First-principles data

When a neutral vacant Pd site (Va_Pd) (site 2 of 5) in AgHfPd14 (space group P4/mmm) (supercell size: 32 atoms, reference: pure elements) is calculated with MACE-MPA-0 (machine-learned potential), the formation energy is 1.01 eV.

We ran rVV10 on a neutral S-on-Te antisite defect (S_Te) (site 2 of 2) in Mo3S4Te4W (space group P-6m2) (supercell size: 48 atoms, reference: pure elements) and found that its formation energy is -1.47 eV.

We ran PBEsol on the (100) surface of CuCN2 (space group Cmcm) (4.5 Å film) and found that its work function is 5.64 eV.

When Hf2MoPtSi2 (space group Pmn21) is calculated with HSE06, the theoretical band gap is 0.00 eV.

When a (11-20) slab of In2La3Zn (space group P-3m1) (film 8.1 angstroms in thickness) is calculated with LDA (remark: doubtful: it includes the strain energy of another functional's geometry), the surface energy is 0.92 J/m².

We ran EV93 on a sheet of ScGeBiTe4 (space group R3m) (1 layer) (remark: doubtful) and found that its ionization potential is 5.37 eV.

We ran PBEsol on In substituting for Cd in Ag2CdSnSe4 (space group Pm) (1 in 4) and found that its substitution energy is -0.40 eV.

We ran r²SCAN on potassium on the rubidium site in Rb$_2$ZrBr$_6$ (space group I4/m) (1 in 8) and found that its lattice constant a is 7.537 Å, its lattice constant c is 11.01 Å, its mean distance from the doped site to its 12 nearest neighbours is 3.794 Å and its change in volume per atom is -0.229 %.

When Br6Li2Pd (space group P-31m) is calculated with rVV10, the bulk modulus is 18 GPa.

We ran HSE06 on a substitutional Mn impurity at the Sn site (Mn_Sn) in cassiterite (O2Sn) (1 out of 8) and found that its theoretical widest gap near the Fermi level is 2.517 eV, its theoretical gap between filled and empty levels is 2.517 eV, its net spin moment of the cell is 3 μB and its largest spin moment on one atom is 2.841 μB. In experiments on undoped O2Sn (rutile, P42/mnm), the band gap is 3.54 eV (298 K, direct).

We ran PET-OMat-S (machine-learned potential) on HfLu2N4Sc2 (space group Cm) and found that its shear modulus (Hill average) is 111.5 GPa, its Young's modulus (Hill average) is 270.6 GPa, its highest zone-centre vibration of the computed cell is 553.9 cm⁻¹, its energy of mixing from Sc4HfN4 and Lu4HfN4 in the I4/m structure is 13.06 meV/atom, its Poisson's ratio (Hill average) is 0.213 and its longitudinal speed of sound in a polycrystal is 5.825 km/s.

We ran HSE06 on Ag substituting for Pt in B20 PtAl (space group P213) (1 in 16) and found that its substitution energy is 1.97 eV.

When MnS6Ta2 (space group C2/m) is calculated with HSE06+D3(BJ), the density of states within about 0.2 eV of the Fermi level is 0.134 states/eV per atom, the spin polarisation near the Fermi level is -71.05 % and the largest spin moment on one atom is 2.107 μB.

When a substitutional Cl impurity at the Te site (Cl_Te) in Ag2S3SnTeZn (space group P1) (1 out of 5) is calculated with r2SCAN+rVV10, the net spin moment of the cell is 0.957 μB and the largest spin moment on one atom is 0.150 μB.

We ran r²SCAN on a substitutional P impurity at the Te site (P_Te) (site 1 of 2) in Se4Ta2Te2W (space group P3m1) (1 out of 8) (remark: doubtful: the cells may differ in a second way, such as a distortion that only some of them made, so their differences needn't come from the stated change) and found that its density of states within about 0.4 eV of the Fermi level is 0.486 states/eV per atom.

We ran LDA on a substitutional In impurity at the Mn site (In_Mn) in CuMnSe2Tl (space group I-4m2) (1 out of 5) (remark: not the ground state; doubtful: it includes the strain energy of another functional's geometry) and found that its substitution energy is -0.03 eV.

When P substituting for O (site 2 of 2) in Ta2VO6 (space group P42/mnm) (1 in 24) is calculated with r²SCAN (remark: not the ground state), the substitution energy is 6.93 eV.

We ran r²SCAN on MnO2 (space group Pnnm) and found that its density of states within about 0.4 eV of the Fermi level is 0.051 states/eV per atom and its largest spin moment on one atom is 2.677 μB. In experiments on MnO2 (P42/mnm), the ordered moment is 2.34 μB (for Mn).

When anticotunnite Cs2S is calculated with r2SCAN-L, the theoretical band gap is 2.45 eV.

We ran r2SCAN+D3(BJ) on a substitutional Sb impurity at the Bi site (Sb_Bi) (site 3 of 3) in Bi3InTe6 (space group Cm) (1 out of 9) and found that its theoretical widest gap near the Fermi level is 0.267 eV and its theoretical gap between filled and empty levels is 0.267 eV.

We ran r²SCAN on a (10-10) slab of Al3Nb2Rh (space group P63/mmc) (film 13.5 angstroms in thickness) and found that its mean distance to the nearest neighbour is 2.600 Å, its distance between the film's outermost nuclei is 12.15 Å and its shortest distance between two atoms is 2.463 Å.

We ran WC on YAsSe (space group Pnma) (remark: doubtful: it includes the strain energy of another functional's geometry) and found that its formation energy is -1.52 eV per atom.

When Hf substituting for Ti in ZrTiMoCu (space group F-43m) (1 in 8) is calculated with PBEsol, the substitution energy is 0.02 eV.

When a substitutional I impurity at the Cl site (I_Cl) in a sheet of ClSbSe (1 out of 12) is calculated with HSE06, the theoretical widest gap near the Fermi level is 1.880 eV and the theoretical gap between filled and empty levels is 1.880 eV.

When BiP5Rh9 (space group P1) (intermediate pair configuration) is calculated with HSE06 (remark: doubtful: it includes the strain energy of another functional's geometry), the interaction energy of the pair (negative for attraction) is 0.577 eV.

We ran HSE06 on a substitutional Bi impurity at the W site (Bi_W) (site 5 of 6) in MoTa3W12 (space group C2/m) (1 out of 36) and found that its density of states within about 0.4 eV of the Fermi level is 0.299 states/eV per atom.

When a (11-20) slab of CaO (space group P63/mmc) (film 9.9 angstroms in thickness) is calculated with MACE-MPA-0 (machine-learned potential), the surface energy is 0.76 J/m². In the lab, CaO (Fm-3m) shows a mean surface energy of 1.31 J/m² (heat of solution).

When the (001) surface of Ti6CrGa5 (space group Immm) (18.0 Å film) is calculated with PBEsol, the surface energy is 1.73 J/m².

We ran r²SCAN on a (0 0 1) slab of ClO4PU (space group Cmcm) (film 3.5 angstroms in thickness) and found that its electron affinity is 4.85 eV.

We ran HSE06 on Cd4MgS3SeTe (space group Cm) and found that its density is 4.690 g/cm³, its mean distance to the nearest neighbour is 2.554 Å, its lattice constant a is 14.15 Å, its lattice constant b is 4.274 Å, its lattice constant c is 10.45 Å and its β of the conventional cell is 119.5 °.

When Zn substituting for Ga in a sheet of In3GaSe3S (1 in 4) is calculated with r²SCAN, the substitution energy is 0.77 eV.

We ran r²SCAN on Cl6Cs2Ta (space group P-3m1) and found that its volume is 30.2 Å³ per atom. When Cl6Cs2Ta (Fm-3m) is measured, the volume is 30.10 Å³/atom (200 K, diffraction).